Computed values

With r²SCAN+rVV10, we obtain for AlWO$_4$ in C2/m a V/N of 9.8 Å^3/atom. As measured, AlWO4 (C2/m) has a volume of 9.78 Å³/atom (diffraction).